First-principles data

Task: estimate the SevenNet-0 (machine-learned potential) result for tetragonal Ge1 O8 Si1 Ta1 Y1 (space group I-4m2) (remark: without LO-TO splitting).
Answer: top zone-centre optical mode 872 cm-1

Task: estimate the PET-OMat-S (machine-learned potential) result for orthorhombic Al1 Cu1 Ta2 (space group Pmmm) (remark: without LO-TO splitting).
Answer: top zone-centre optical mode 337 cm-1

Task: estimate the MACE-MPA-0 (machine-learned potential) result for BaZrIr6Si4 (space group P6/mmm) (remark: without LO-TO splitting).
Answer: top zone-centre optical mode 455 cm-1

Q: What does DFT (PBE) give for trigonal Cd1 Te2 Zn1 (space group P3m1) (ε_[11-20] = -1%, uniaxial) (remark: without LO-TO splitting)?
A: The top zone-centre optical mode is 165 cm-1.

Q: What does SevenNet-l3i5+D3(BJ) (machine-learned potential) give for indium arsenide ((001) biaxial strain, ε = -3%) (remark: without LO-TO splitting)?
A: The top zone-centre optical mode is 209 cm-1.
Experimentally, unstrained InAs (zinc blende, F-43m) has a highest zone-centre phonon of 218.7 cm⁻¹ (300 K, micro-Raman backscattering).

Q: What does PET-OMat-S (machine-learned potential) give for TaNbCo4 (space group R-3m) (remark: without LO-TO splitting)?
A: The top zone-centre optical mode is 357 cm-1.

Q: What does rigid-ion Morse (force field) give for tetragonal SrTiO3 (space group I4/mcm) (remark: doubtful; without LO-TO splitting)?
A: The top zone-centre optical mode is 689 cm-1.
Experiment gives SrTiO3 (cubic perovskite, Pm-3m) a highest zone-centre phonon of 546 cm⁻¹ (earlier experimental reports).

Task: estimate the MACE-MPA-0 (machine-learned potential) result for CsAgO (space group Cmcm) (remark: without LO-TO splitting).
Answer: top zone-centre optical mode 489 cm-1

Task: estimate the CHGNet 0.3.0 (machine-learned potential) result for trigonal Mo1 N2 V1 (space group P-3m1) ((0001) biaxial strain, ε = -1.5%) (remark: without LO-TO splitting).
Answer: top zone-centre optical mode 561 cm-1

Task: estimate the PET-OMat-S (machine-learned potential) result for monoclinic Ni4 Si1 V3 (space group Pm) (remark: without LO-TO splitting).
Answer: top zone-centre optical mode 361 cm-1

Task: estimate the PBE+D3(BJ) result for hexagonal In2 S1 Se1 (space group P-6m2) ((0001) biaxial strain, ε = +3%) (remark: without LO-TO splitting).
Answer: top zone-centre optical mode 253 cm-1

Q: What does CHGNet 0.3.0 (machine-learned potential) give for tetragonal Ni2 O1 Se1 (space group P4/mmm) (remark: without LO-TO splitting)?
A: The top zone-centre optical mode is 380 cm-1.

Task: estimate the PET-MAD-S 1.6 (machine-learned potential) result for orthorhombic Ga2 Ge1 Mg1 N4 (space group Pmm2) ((001) biaxial strain, ε = -1%) (remark: without LO-TO splitting).
Answer: top zone-centre optical mode 782 cm-1

Q: What does CHGNet 0.3.0 (machine-learned potential) give for monoclinic Hf2 O8 Pb1 Si1 (space group P2) (remark: without LO-TO splitting)?
A: The top zone-centre optical mode is 749 cm-1.

Task: estimate the GFN1-xTB (tight binding) result for orthorhombic Al1 As8 B7 (space group Imm2) (remark: without LO-TO splitting).
Answer: top zone-centre optical mode 1067 cm-1

Task: estimate the vdW-DF result for GaAlSb2 (space group P3m1) (+2% biaxial strain in the (11-20) plane) (remark: without LO-TO splitting).
Answer: top zone-centre optical mode 286 cm-1

Task: estimate the PET-MAD-S 1.6 (machine-learned potential) result for vacancy-ordered double perovskite cesium hexaiodostannate ((001) biaxial strain, ε = +0.75%) (remark: without LO-TO splitting).
Answer: top zone-centre optical mode 160 cm-1

Q: What does DFT (PBEsol) give for LiPdGa2 (space group Fm-3m) (remark: without LO-TO splitting)?
A: The top zone-centre optical mode is 358 cm-1.

Q: What does DFT (PBEsol) give for SnGe2O6 (space group C222) (remark: without LO-TO splitting)?
A: The top zone-centre optical mode is 999 cm-1.

Task: estimate the MACE-MPA-0 (machine-learned potential) result for CoPt7Ni6 (space group C2/m) (remark: without LO-TO splitting).
Answer: top zone-centre optical mode 215 cm-1

Q: What does DFT (LDA) give for rhombohedral Ge1 Sb2 Se4 (space group R3m) (remark: without LO-TO splitting)?
A: The top zone-centre optical mode is 214 cm-1.

Task: estimate the MACE-MPA-0 (machine-learned potential) result for titanium dioxide-II (uniaxial strain ∥ [001]: +1.6%, transverse dimensions constant) (remark: without LO-TO splitting).
Answer: top zone-centre optical mode 782 cm-1
Experimentally, unstrained TiO2 (rutile, P42/mnm) has a highest zone-centre phonon of 826 cm⁻¹ (single crystal, B2g mode).

Task: estimate the PET-OMat-S (machine-learned potential) result for trigonal zinc silicon nitride (space group P3m1) (remark: without LO-TO splitting).
Answer: top zone-centre optical mode 975 cm-1

Q: What does DFT (LDA) give for CsPbSnI5 (space group Fmmm) (remark: without LO-TO splitting)?
A: The top zone-centre optical mode is 124 cm-1.